{"formula": "VTa2B6", "sg": "R-3m", "case": "neutral vanadium vacancy (Vac_V), 36-atom cell", "xc": "PBE", "DOS near E_F (about ±0.4 eV) [states/eV per atom]": 0.336}
{"formula": "NiCo2TiSi5", "sg": "Imm2", "case": "neutral boron interstitial defect (B_i), 36-atom cell, from the pure elements", "xc": "PET-OMAD-S (machine-learned potential)", "defect formation energy [eV]": 0.86}
{"formula": "CsRbFCl", "sg": "P4mm", "xc": "PBE", "calculated largest spacing between adjacent energy levels near the Fermi level [eV]": 4.799, "calculated HOMO-LUMO gap [eV]": 4.799}
{"formula": "(100)-oriented NbS2 surface", "sg": "P4_2/mnm", "case": "15.0 Å film", "xc": "PBEsol", "avg. NN distance r_NN [Å]": 2.374, "vertical distance between the film's topmost and bottommost nuclei [Å]": 14.69, "shortest interatomic distance [Å]": 2.300}
{"formula": "BiAs", "sg": "R3m", "xc": "PET-OMat-S (machine-learned potential)", "formation energy per atom [eV/atom]": 0.00}
{"formula": "marcasite FeS2", "case": "chlorine-on-sulfur substitution (Cl_S), under +2% of biaxial strain in the (001) plane, 1 in 16", "xc": "TPSS", "cell spin magnetic moment [Bohr magnetons]": 1.001, "maximum local spin moment [Bohr magnetons]": 0.247}
{"formula": "(100)-oriented FeB-type TiSi surface", "case": "6.5 Å film", "xc": "PBEsol", "surface formation energy [J m⁻²]": 2.56}
{"formula": "TiSiC2", "sg": "P3m1", "case": "(11-20) surface, 9.7 Å film", "xc": "PBE", "calculated lowest direct bandgap [eV]": 0.951}
{"formula": "SnNbBa2O6", "sg": "P4/mmm", "case": "neutral barium vacancy (V_Ba), 30-atom cell, from the pure elements", "xc": "PBEsol", "defect formation energy [eV]": 2.92}
{"formula": "Al2CdSc4Mg", "sg": "R-3m", "case": "indium-on-magnesium substitution (In_Mg), 1 in 4", "xc": "PBE", "remark": "doubtful: it includes the strain energy of another functional's geometry", "substitutional energy [eV]": -0.54}
{"formula": "Mg2Zn5O7", "sg": "R3m", "case": "Al substituting for Mg (site 2 of 2), 1 in 6", "xc": "LDA", "remark": "doubtful: it includes the strain energy of another functional's geometry", "substitutional energy [eV]": -0.03}
{"formula": "(11-20)-oriented AlGaAsSb surface", "sg": "P3m1", "case": "4.2 Å film", "xc": "PBE", "VBM depth below vacuum [eV]": 5.36}
{"formula": "(11-20)-oriented AlGaNAs surface", "sg": "P3m1", "case": "3.6 Å film", "xc": "PBEsol", "electron affinity χ [eV]": 3.28}
{"formula": "Zn2Cd2Se3S", "sg": "Fmm2", "xc": "Stillinger-Weber (force field)", "K_0 [GPa]": 65}
{"formula": "(100)-oriented CsO3Cl surface", "sg": "Pmn2_1", "case": "9.8 Å film", "xc": "HSE06@PBE", "VBM depth below vacuum [eV]": 7.33}
{"formula": "rock-salt PbSe", "xc": "HSE06", "calculated largest spacing between adjacent energy levels near the Fermi level [eV]": 0.902, "calculated HOMO-LUMO gap [eV]": 0.902, "experiment": "band gap = 0.27 eV (approximate)"}
{"formula": "HfPdSi", "sg": "Pnma", "xc": "PBEsol", "a-axis length [Å]": 6.519, "length of lattice vector b [Å]": 3.853, "unit cell dimension c [Å]": 7.517, "experiment": "a = 6.57, b = 3.874, c = 7.565 Å (diffraction, on the paper's own axes)"}
{"formula": "Sb4S3SeTe2", "sg": "Pm", "xc": "PET-OMat-S+D3(BJ) (machine-learned potential)", "K_0 [GPa]": 33}
{"formula": "AgIn", "sg": "Pm", "xc": "r2SCAN", "cell volume per atom [Å³/atom]": 21.0}
{"formula": "IrPtO4", "sg": "P-421m", "case": "(100) surface, 4.6 Å film", "xc": "SevenNet-0 (machine-learned potential)", "surface formation energy [J m⁻²]": 0.87}
{"formula": "(110)-oriented cubic GaN surface", "case": "11.1 Å film", "xc": "PBEsol+D3", "electron affinity χ [eV]": 4.09, "experiment": "GaN (P63mc): electron affinity = 4.1 eV (n-type)"}
{"formula": "(100)-oriented Mn2SiGe surface", "sg": "P2_1", "case": "13.9 Å film", "xc": "PBE", "work function [eV]": 4.30}
{"formula": "Na2HgO2", "case": "(110) film, about 7 Å thick", "xc": "LAK", "electron affinity χ [eV]": 2.75}
{"formula": "NbTaP2", "sg": "Imm2", "case": "neutral niobium-on-tantalum antisite defect (Nb_Ta), 32-atom cell, from the pure elements", "xc": "PET-OMAD-S (machine-learned potential)", "defect formation energy [eV]": -0.16}